DFT results

| formula | space group | case | functional | remark | volume per atom [Å³ per atom] | experiment |
|---|---|---|---|---|---|---|
| Hf5ZrO3 | R3 | - | r²SCAN | - | 15 | - |
| Sc2Al | P6_3/mmc | - | PET-OMAD-S (machine-learned potential) | - | 21 | - |
| PuPt3 | P4/mmm | - | MACE-MPA-0 (machine-learned potential) | not the ground state | 18 | PuPt3 (Pm-3m): volume = 17.29 Å³/atom (diffraction) |
| MnAu4In3 | I4/mmm | - | MACE-MPA-0 (machine-learned potential) | - | 20 | - |
| InAl4P4As | R3m | - | PBEsol | - | 22 | - |
| Ruddlesden-Popper Sr2TiO4 | - | biaxially strained by +1.5% in the (001) plane | rigid-ion Morse (force field) | - | 14 | unstrained Sr2TiO4 (I4/mmm): volume = 13.58 Å³/atom (diffraction) |
| CsK2RhO2 | I4/mmm | - | PBEsol | - | 23 | - |
| Cu4ZrS4 | I-42m | - | r²SCAN | - | 18 | - |
| Ca2AuN | Cmcm | - | PET-MAD-S 1.6 (machine-learned potential) | - | 20 | volume = 19.89 Å³/atom (diffraction) |
| PdPt2NiGe2 | P3m1 | uniaxial [1-100] strain of +1.5% | r²SCAN | - | 15 | - |
| Ti3Al | P63/mmc | -1.2% biaxial strain in the (10-10) plane | r2SCAN+D3(BJ)-ATM | - | 16 | unstrained Ti3Al (P63/mmc): volume = 16.72 Å³/atom (300 K, diffraction) |
| ZrVW | Imma | - | r²SCAN | - | 17 | - |
| AgFeI4 | C2 | - | PET-OMat-S (machine-learned potential) | - | 43 | - |
| Ta6HfRu | I4/mmm | - | PET-MAD-S 1.6 (machine-learned potential) | - | 18 | - |
| Zr4Ti2NbBi | Amm2 | - | HSE12s | - | 21 | - |
| Pd9CuSn2 | P4/mmm | uniaxial [110] strain of -2% | PBEsol | - | 15 | - |
| La3Cr2N6 | I4/mmm | spins ferromagnetic | PBEsol | - | 13 | - |
| Ni7Si | Fm-3m | +2.4% uniaxial strain along [111] | SOGGA | - | 10 | - |
| Fr3RbNa2BiAs | P3m1 | - | PBEsol | - | 44 | - |
| KAuCdS2 | P2/c | uniaxial [100] strain of +1% | HSE06 | - | 27 | - |
| BaCu2Ge | P6_3/mmc | - | HISS | - | 22 | - |
| PbZn2SeTe2 | P3m1 | external pressure of 2 GPa | PBEsol | - | 29 | - |
| InSbP2O8 | C2/m | - | HSE06 | - | 15 | - |
| Fe2NiPb | P4/mmm | - | LAK | - | 16 | - |